r²SCAN+rVV10 run on Ga2AuAgTe4 (space group I-4, No. 82) finished: electron DOS mass mde = 0.042 m0, 300 K effective density of conduction-band states NC = 2.2e+17 cm^-3, gap to the next-higher conduction band = 1.54 eV, effective mass of a hole (m*h) = 0.31 m0, density-of-states mass md* for holes = 0.37 m0, 300 K effective density of valence-band states NV = 5.6e+18 cm^-3
r²SCAN+rVV10 run on Ce2K2S5 (space group Cmce, No. 64) finished: bulk/shear modulus ratio = 2.07, longitudinal sound velocity = 4.47 km/s, shear wave velocity = 2.43 km/s, average sound velocity = 2.71 km/s, θD = 276 K, theoretical minimum κL = 0.61 W/(m K)
r²SCAN+rVV10 run on K2SrI2Cl2 (space group I4/mmm) finished: electron effective mass = 0.39 m0
r²SCAN run on SnCuYSeS2 (space group Cmcm, No. 63) finished: density = 5.11 g/cm3
HSE run on Ag2SrGeSe2S2 (space group C2, No. 5) finished: calculated direct gap Eg^dir = 1.24 eV, calculated energy gap including spin-orbit interaction = 1.10 eV
r²SCAN run on CdCm6Si2S14 (space group P3) finished: volume = 22.0 Å³/atom
r²SCAN run on ThLi2Rb2O4 (space group C2/m, No. 12) finished: per-atom electron population of the occupied O(2p) states = 5.1, occupied O 2p band centre relative to the VBM = -1.23 eV
r²SCAN run on LaNi2Ge (space group P63/mmc) finished: interband contribution to ε2 at 3 eV = 11, interband contribution to ε2 at 5 eV = 7.9
r²SCAN+rVV10 run on CdICl2 (space group P-1, No. 2) finished: formation energy = -1.01 eV atom⁻¹
r²SCAN run on titanium niobium oxide (space group Cm, No. 8) finished: electron effective mass = 1.20 m0
r²SCAN run on TiTlHF6 (space group P1, No. 1) finished: average Bader charge of Tl = 0.95 e, average Bader charge of Ti = 2.52 e, average Bader charge of H = 0.74 e, average Bader charge of F = -0.70 e
r²SCAN run on Ru2Ba5O10 (space group C2221, No. 20) finished: average ruthenium spin moment with its induced spin polarisation included = 2.85 Bohr magnetons
r²SCAN run on IrFeTi2 (space group Fm-3m, No. 225) finished: volume = 14.2 Å³/atom
r²SCAN run on PdBaSi2 (space group Pmmn, No. 59) finished: interband contribution to ε2 at 0.5 eV = 21, interband contribution to ε2 at 0.75 eV = 13, interband contribution to ε2 at 1 eV = 10, interband contribution to ε2 at 1.25 eV = 8.6, interband contribution to ε2 at 1.5 eV = 9.8, interband contribution to ε2 at 2 eV = 12
r²SCAN run on Sn3ZrLi2S6 (space group C2/m, No. 12) finished: electron effective mass along [101] = 0.55 m0, electron m* (∥ b) = 1.1 m0, electron effective mass along [10−1] = 1.1 m0
r²SCAN run on MoV4 (space group R-3m, No. 166) finished: reflectance (λ = 450 nm) = 54 %, reflectance (λ = 550 nm) = 57 %, reflectance (λ = 633 nm) = 58 %, reflectance (λ = 650 nm) = 58 %
r²SCAN run on Sr2Pd4ZnAs3 (space group P-4m2) finished: spectral extent of optical hyperbolicity = 0.00 eV, ⟨ε2^inter⟩ (800–2500 nm) = 25
r²SCAN run on CeK2Te3O12 (space group R-3m, No. 166) finished: per-atom electron population of the occupied K(3p) states = 6.0, occupied K 3p band centre relative to the VBM = -12.02 eV, per-atom electron population of the occupied Ce(5d) states = 1.4, occupied Ce 5d band centre relative to the VBM = -2.80 eV, per-atom electron population of the occupied Ce(4f) states = 0.9, occupied Ce 4f band centre relative to the VBM = -1.18 eV
r²SCAN run on Ga12Mn (space group Im-3m, No. 229) finished: NN Ga–Ga separation = 2.69 Å, closest Mn–Ga contact distance = 2.77 Å
r²SCAN run on Au3RuNb12 (space group Pmmm, No. 47) finished: NN Nb–Nb separation = 2.52 Å, closest Nb–Ru contact distance = 2.85 Å, closest Nb–Au contact distance = 2.91 Å
r²SCAN run on CoZr4C2 (space group Cmcm, No. 63) finished: per-atom electron population of the occupied Zr(4d) states = 2.9, EF-referenced center of mass of the occupied Zr 4d partial DOS = -2.19 eV, per-atom electron population of the occupied Co(3d) states = 7.8, EF-referenced center of mass of the occupied Co 3d partial DOS = -1.88 eV, per-atom electron population of the occupied C(2p) states = 3.3, EF-referenced center of mass of the occupied C 2p partial DOS = -2.77 eV
r²SCAN run on Rh2GaBa5O11 (space group Pnma, No. 62) finished: ⟨V_Bader⟩(Ba) = 23.7 Å³, ⟨V_Bader⟩(Ga) = 8.5 Å³, ⟨V_Bader⟩(Rh) = 10.3 Å³, ⟨V_Bader⟩(O) = 14.3 Å³
r²SCAN run on Cd2MgTeO6 (space group P21/c, No. 14) finished: closest Te–O contact distance = 1.93 Å, closest Mg–O contact distance = 2.07 Å, closest Cd–O contact distance = 2.25 Å
r²SCAN run on Au2MgBa8 (space group C2/m, No. 12) finished: ρλ figure of merit along the worst transport axis = 43.9 ×10⁻¹⁶ Ω m²
r²SCAN run on AgPd12Ti3 (space group P4/mmm, No. 123) finished: average Bader charge of Ti = 1.59 e, average Bader charge of Pd = -0.41 e, average Bader charge of Ag = 0.10 e
r²SCAN run on Ni2LuSiH (space group Cmcm, No. 63) finished: real part ε1 of the complex permittivity for 633 nm light = 3.3, absorptive part ε2 of the complex permittivity for 633 nm light = 15
r²SCAN+rVV10 run on NpAgI6 (space group C2/m, No. 12) finished: EF-referenced center of mass of the occupied I 5p partial DOS = -1.79 eV
r²SCAN+rVV10 shifted to the HSE06 gap run on antimony selenide (space group C2/m, No. 12) finished: calculated absorption onset relative to the band gap = 0.20 eV, energy at which direct absorption first reaches 10 per micrometre = 1.46 eV, α_dir(589 nm) = 39 per μm, limiting efficiency of a 0.5-micrometre-thick solar cell based on the direct absorption spectrum = 23.7 %
HSE run on iron(III) iodate (space group P63, No. 173) finished: calculated band gap Eg = 3.74 eV [experiment: band gap 2.1 eV (powder, optical absorption)]
r²SCAN run on Ti9Cr4Co (space group P63/mmc) finished: total magnetic moment per atom = 0.17 Bohr magnetons per atom
r²SCAN+U run on Li4MnWO6 (space group C2) finished: electron DOS mass mde = 3.2 m0, 300 K effective density of conduction-band states NC = 1.4e+20 cm^-3, energy distance to the next-lowest conduction band with the same spin orientation = 0.20 eV, E_CBM(opposite spin) − E_CBM = 0.02 eV, effective mass of a hole (m*h) = 10 m0, density-of-states mass md* for holes = 8.9 m0
r²SCAN run on BiNa3O4 (space group P2/c, No. 13) finished: electron effective mass = 0.44 m0